First-principles data

Formula  Symmetry  Method  Remark  Highest Γ-point phonon frequency [1/cm]  experimental value
xenotime YPO4  #141  B3LYP  without LO-TO splitting  1046  highest zone-centre phonon 1058 cm⁻¹ (Raman)